Crystal & Space group & Case & Method & Remark & Formation enthalpy [eV atom⁻¹] & measured \\
\hline
SiGe5N8 & I-4 & - & WC & doubtful: it includes the strain energy of another functional's geometry & -0.23 & - \\
O$_7$Sc$_2$SiTi & Cm, no. 8 & - & revTPSS & doubtful: it includes the strain energy of another functional's geometry & -3.22 & - \\
Co$_2$IrNi$_4$PtSi$_8$ & Pm, no. 6 & - & PET-OMat-S (machine-learned potential) & - & -0.54 & - \\
CuAu-type BiNa & - & - & GGA-PBEsol & doubtful: it includes the strain energy of another functional's geometry & -0.31 & formation enthalpy = -0.338 eV/atom (298 K) \\
Cl$_2$ORu & Immm, no. 71 & 2D form, 1-layer & MACE-MPA-0 (machine-learned potential) & doubtful: it includes the strain energy of another functional's geometry & -0.92 & - \\
Ti2Al2CN & Imm2 & - & GGA-PBE & doubtful: it includes the strain energy of another functional's geometry & -0.52 & - \\
CsF$_6$GeRb & F$\bar{4}$3m, no. 216 & - & DFT-LDA & doubtful: it includes the strain energy of another functional's geometry & -2.92 & - \\
Ga$_2$In$_4$SSe$_5$ & Cm, no. 8 & 2D form, 1-layer & PBE+D3(BJ) & - & -0.45 & - \\
InN & F$\bar{4}$3m, no. 216 & - & PET-MAD-S 1.6 (machine-learned potential) & - & -0.11 & InN (P63mc): formation enthalpy = -17 kJ/mol, or -0.089 eV/atom (298 K, Barin thermochemical tables) \\
HfZrO4 & P21/m & - & MACE-MPA-0+D3(BJ) (machine-learned potential) & - & -3.66 & - \\
tetragonal O$_3$SrZr & - & - & r2SCAN meta-GGA & - & -3.59 & O3SrZr (Pnma): formation enthalpy = -1767.3 kJ/mol (298 K) \\
HfO$_4$Si & I4$_1$/amd, no. 141 & - & r2SCAN meta-GGA & - & -3.45 & formation enthalpy = -2050 kJ/mol, or -3.542 eV/atom (powder, 298 K, drop solution calorimetry) \\
MnS$_2$ & P$\bar{1}$, no. 2 & 2D form, 1-layer & PBE+D3(BJ) & - & -0.61 & - \\
ordered Sn$_{0.75}$Si$_{0.25}$S$_{0.25}$Se$_{1.75}$ & P1, no. 1 & - & r²SCAN+D3(BJ) & doubtful: it includes the strain energy of another functional's geometry & -0.43 & - \\
Na$_2$O$_4$W & Fd$\bar{3}$m, no. 227 & - & GGA-PBE & - & -2.16 & formation enthalpy = -1543.9 kJ/mol \\
Pb$_2$W & P6$_2$22, no. 180 & - & GGA-PBEsol & doubtful: it includes the strain energy of another functional's geometry & 1.06 & - \\
F$_2$Sn & P4$_1$2$_1$2, no. 92 & - & SevenNet-0 (machine-learned potential) & - & -2.26 & F2Sn (C2/c): formation enthalpy = -2.24 eV/atom (298.15 K) \\
SbNbTe4 & Pmn21 & sheet, 1 layer & DFT-LDA & doubtful: it includes the strain energy of another functional's geometry & -0.05 & - \\
AuCuSn2 & P-3m1 & - & SevenNet-0 (machine-learned potential) & - & -0.12 & - \\
ordered Ta$_{0.5}$Nb$_{0.5}$Al$_3$ & C2/m, no. 12 & - & optB88-vdW & doubtful: it includes the strain energy of another functional's geometry & -0.37 & - \\
Ge$_2$HfPt & Pmn2$_1$, no. 31 & - & GGA-PBE & - & -0.49 & - \\
CoPtSi$_2$ & Pmc2$_1$, no. 26 & - & r2SCAN meta-GGA & - & -0.60 & - \\
ordered Sr$_{1.5}$Ca$_{0.5}$ZnWO$_6$ & P1, no. 1 & - & DFT-LDA & - & -2.85 & - \\
Pt2Si & P-62m & - & r²SCAN+rVV10 & doubtful: it includes the strain energy of another functional's geometry & -0.65 & Pt2Si (I4/mmm): formation enthalpy = -213.4 kJ/mol \\